DFT results

HSE predicts that hexagonal lead telluride (PbTe) in P6<sub>3</sub>/mmc has a calculated band gap of 1.54 eV. Measurements on PbTe (NaCl type, Fm-3m) find a band gap of 0.29 eV (at L). HSE gives tetragonal BaZr<sub>2</sub>As<sub>2</sub> in I4/mmm (remark: without LO-TO splitting) a top optical phonon of 263 cm⁻¹. HSE gives tetragonal iron(III) tantalate (FeTaO<sub>4</sub>) in I-4m2 (-3.6% equibiaxial strain in (001)) (remark: doubtful: the result may have an error that comes from the set-up or the analysis) a largest spin moment on one atom of 4.090 μB. In the lab, unstrained FeTaO4 (P42/mnm) shows an ordered moment of 2.96 μB (for Fe, 77 K). PET-OMAD-S+D3(BJ) (machine-learned potential) gives orthorhombic YAgTiS<sub>4</sub> in Imma a bulk modulus of 78 GPa. BEEF-vdW gives chi-WCo<sub>3</sub> (+3% equibiaxial strain in (10-10)) a density of states within about 0.2 eV of the Fermi level of 0.763 states/eV per atom, a spin polarisation near the Fermi level of -11.58 %, a largest spin moment on one atom of 0.508 μB, an energy relative to the unstrained cell of 31.60 meV/atom and a mean in-plane stress, positive in tension of 13.62 GPa. PBEsol+D3(BJ)+SOC gives monoclinic ordered In<sub>0.25</sub>Ga<sub>0.25</sub>Al<sub>0.5</sub>P<sub>0.5</sub>Sb<sub>0.5</sub> in P2 a volume of 24.8 Å³ per atom. DFT-LDA gives stannite Zn<sub>2</sub>CuInS<sub>4</sub> in I-42m a volume of 19.3 Å³ per atom. GGA-PBEsol predicts that tetragonal Mg<sub>2</sub>V<sub>2</sub>Zr in I4/mmm (remark: not the ground state; doubtful; without LO-TO splitting) has a top optical phonon of 256 cm⁻¹. PET-OMat-S (machine-learned potential) gives PtNi3 in R-3m a highest zone-centre vibration of the computed cell of 261.6 cm⁻¹. GGA-PBEsol gives cubic perovskite cesium lead fluoride a mean electronic relative permittivity of 3.081, a long-wavelength refractive index (mean over directions) of 1.755 and a birefringence (extraordinary less ordinary index) of 0.000. In the lab, it shows a refractive index of 1.599 (powder, at 589 nm, grain immersion). PET-MAD-S 1.6+D3(BJ) (machine-learned potential) predicts that hexagonal TiSn<sub>2</sub>C<sub>3</sub> in P6<sub>3</sub>mc has a bulk modulus of 148 GPa. revM06 predicts that monoclinic Sr<sub>2</sub>Sc<sub>2</sub>O<sub>5</sub> in C2/m (in the Ba<sub>2</sub>Sc<sub>2</sub>O<sub>5</sub> lattice) has a calculated band gap of 6.28 eV. PBEsol+D3(BJ) predicts that La3Zn2Ge in Cmmm (remark: doubtful: it includes the strain energy of another functional's geometry) has an energy of formation of -0.44 eV per atom. r²SCAN predicts that tetragonal BaHf<sub>2</sub>As<sub>2</sub> in I4/mmm has a resistivity from phonons at 300 K (in the basal plane) of 35.15 μΩ cm, a resistivity from phonons at 300 K (along c) of 62.47 μΩ cm, an electron-phonon coupling constant λ of 0.585 and an electrons' mean free path at 300 K of 4.135 nm. PET-OMat-S (machine-learned potential) predicts that cubic ZnNbCu<sub>4</sub> in F-43m has a lowest optical phonon at the zone centre (negative if imaginary) of 71.54 cm⁻¹. r²SCAN predicts that orthorhombic Ta<sub>6</sub>MoRh in Cmmm has a density of 15.69 g/cm³, a mean distance to the nearest neighbour of 2.788 Å, a lattice constant a of 6.459 Å, a lattice constant b of 9.236 Å, a lattice constant c of 4.557 Å and a mean distance from the Ta site to its first shell of neighbours of 2.892 Å. PET-MAD-S 1.6 (machine-learned potential) gives monoclinic TiAsTe in C2/m a volume of 20.6 Å³ per atom. When TiAsTe (Immm) is measured, the volume is 20.00 Å³/atom (153 K, diffraction). HSE gives cubic AuLi in P2<sub>1</sub>3 a calculated band gap of 0.00 eV. GGA-PBEsol predicts that Sc3AlN4 in I4/mmm has a calculated band gap of 0.25 eV. GGA-PBEsol predicts that CdMoF6 in R-3 (on the lattice of ZnMoF6) (remark: without LO-TO splitting) has a top optical phonon of 618 cm⁻¹. GGA-PBEsol gives triclinic Ag<sub>2</sub>ZnGeTe<sub>2</sub>Se<sub>2</sub> in P1 a lowest optical phonon at the zone centre (negative if imaginary) of 25.59 cm⁻¹. rVV10 gives trigonal ordered Hf<sub>0.2</sub>Ti<sub>0.8</sub>S<sub>0.6</sub>Se<sub>1.4</sub> in P3m1 a bulk modulus of 37 GPa. vdW-DF-cx+U predicts that trigonal EuMn<sub>2</sub>As<sub>2</sub> in P-3m1 (remark: not the ground state) has a calculated band gap of 0.00 eV. r²SCAN gives monoclinic ordered In<sub>0.75</sub>Ga<sub>0.25</sub>P<sub>0.75</sub>As<sub>0.25</sub> in Cm a lowest optical phonon at the zone centre (negative if imaginary) of 51.42 cm⁻¹. optB88-vdW predicts that tetragonal Mo<sub>2</sub>NbIr in P4<sub>2</sub>/mmc (remark: doubtful: it includes the strain energy of another functional's geometry) has an energy of formation of -0.19 eV per atom. r²SCAN+rVV10 gives rhombohedral Mo<sub>2</sub>PdTe<sub>3</sub>Se<sub>3</sub> in R3 a volume of 24.6 Å³ per atom. GGA-PBEsol gives Co4N in Pm-3m (+2.4% biaxial strain in the (001) plane) a density of states within about 0.2 eV of the Fermi level of 1.329 states/eV per atom, a spin polarisation near the Fermi level of -79.28 %, a largest spin moment on one atom of 1.946 μB, an energy relative to the unstrained cell of 16.69 meV/atom and a mean in-plane stress, positive in tension of 10.79 GPa. Experimentally, Co4N (Pm-3m) has an ordered moment of 1.48 μB (film, for Co, 300 K, XMCD). HSE gives orthorhombic HgPbSe<sub>2</sub> in Pmc2<sub>1</sub> a calculated band gap of 1.49 eV. r²SCAN gives orthorhombic TaV<sub>2</sub>Ge<sub>6</sub> in C222 an energy of formation of -0.14 eV per atom. vdW-DF3-opt2 predicts that Zr2Nb2CB3 in Cmmm has a density of states within about 0.2 eV of the Fermi level of 0.259 states/eV per atom. r²SCAN gives B2 RuZr in Pm-3m a volume of 17.3 Å³ per atom. In the lab, RuZr (Pm-3m) shows a volume of 17.21 Å³/atom (diffraction). HSE predicts that orthorhombic ordered MgP<sub>0.5</sub>As<sub>1.5</sub> in Cmc2<sub>1</sub> has a volume of 24.3 Å³ per atom.